Calculated properties

Sr2TmTaO6 (Imm2)
functional: HSE06 with independent particles
HSE06 Abbe number: 39.5
HSE06 high-frequency dielectric constant in the independent-particle approximation: 3.67
optical absorption coefficient at 193 nm (HSE06 bands): 26.70 per μm

Ni3PdSi4 (Pm)
functional: r2SCAN
intrinsic resistivity at 300 K: 12.3 μΩ·cm

Tl2SnAs2Se6 (P-3)
functional: HSE06 with spin-orbit coupling where it matters, at 300 K
hole density-of-states effective mass (HSE06): 3.27 m₀
electron density-of-states effective mass (HSE06): 0.35 m₀

GdMnO3 (Pnma)
functional: r2SCAN+U
thermal-conductivity-weighted median phonon mean free path Λ_50 at 300 K (Boltzmann transport, r2SCAN with Hubbard U): 36.7 nm
four-phonon contribution to the total scattering rate of heat-carrying phonons at 300 K (BTE, r2SCAN+U): 6.0 %

Sr6ScAl(BO3)6 (R-3)
functional: HSE06
calculated E_g (direct): 6.92 eV
calculated band-gap energy (incl. SOC): 6.89 eV

CaNiBN (P4/nmm), (001) slab, no spin
functional: r2SCAN
electron work function: 1.74 eV

Ca2GeSiN4 (I-42m)
functional: HSE06
calculated E_g (direct): 2.70 eV

HoMoN2 (Pnma)
functional: r2SCAN
E_form: -1.37 eV atom⁻¹

Er2CoGe2 (C2/m)
functional: r2SCAN
density: 9.39 g/cm3
formation energy with respect to competing phases: 15 meV per atom
Fermi-level density of states: 0.50 per eV per atom

Cs3Cd7 (Cmmm)
functional: PBEsol
intrinsic resistivity at 300 K: 164.5 μΩ·cm

kyanite (Al2SiO5) (P-1)
functional: r2SCAN
largest principal value of the r2SCAN BTE lattice thermal conductivity tensor at 300 K: 26.72 W/(m K)

CuHg2AlTe4 (I-4)
functional: r2SCAN+rVV10
density: 6.81 g/cm3
formation energy with respect to competing phases: -5 meV per atom
atomization energy per atom: 2.71 eV atom⁻¹

NaY2F7 (R-3m), (01-12) slab
functional: r2SCAN
surface energy γ: 0.42 J/m2

α-TiNBr (Pmmn)
functional: r2SCAN+D4
density: 4.25 g/cm3
formation energy with respect to competing phases: -40 meV per atom

orthorhombic CaNbO3
functional: PBEsol
K_0: 176 GPa

Au8SnS6 (Pna21)
functional: r2SCAN with the gap of HSE06, with independent particles
max. principal RI (λ = 1550 nm): 2.84

GeV2O7 (Pa-3)
functional: HSE06
highest Γ-point phonon frequency without LO–TO splitting (HSE06): 1103 cm⁻¹
IR intensity of the strongest mode (HSE06): 7166 km/mol per formula unit
total IR intensity per unit volume (HSE06): 98.27 km/mol per Å³
HSE06 IR intensity ratio I_max/ΣI: 50 %
strongest IR-active phonon frequency from the HSE06 hybrid functional: 907 cm⁻¹

Ru5Si3 (Pbam)
functional: phonons alone in r2SCAN, at 300 K
electron mean free path λ at 300 K (r2SCAN, with any SOC correction): 2.3 nm
resistivity due to phonon scattering at 300 K, calculated with the r2SCAN functional and any correction for spin-orbit interaction: 77.26 μΩ·cm

reidite (ZrSiO4) (I41/a)
functional: HSE06
calculated band gap: 6.01 eV
experiment: ZrSiO4 (phase not stated): band gap = 6.5 eV (approximate)

Ho3Pd4Ge4 (Immm)
functional: phonons alone in r2SCAN, at 300 K
electron λ_mfp (300 K, r2SCAN): 3.4 nm

gamma-Fe2SiO4 (Fd-3m)
functional: r2SCAN+U
average linear thermal expansion coefficient at 300 K from r2SCAN+U in the full quasi-harmonic approximation: 6.7 ×10⁻⁶ K⁻¹
proportion of the positive part of the thermal expansion coefficient α at 300 K cancelled by phonons with Grüneisen parameter γ < 0, from r2SCAN with a Hubbard U correction: 0.00 %
experiment: Fe2SiO4 (Pnma): linear thermal expansion coefficient = 8.7 10⁻⁶/K (single crystal, 298 K, dilatometry)

defect chalcopyrite CdGa2Te4
functional: HSE06
calculated band gap: 1.95 eV

B2S3 (P21/c)
functional: r2SCAN+rVV10
mean atomic volume: 19.7 Å^3/atom
experiment: volume = 20.04 Å³/atom (diffraction)

Sr2CaAs2 (Ibam), (010) slab
functional: r2SCAN+rVV10
surface energy γ: 0.64 J/m2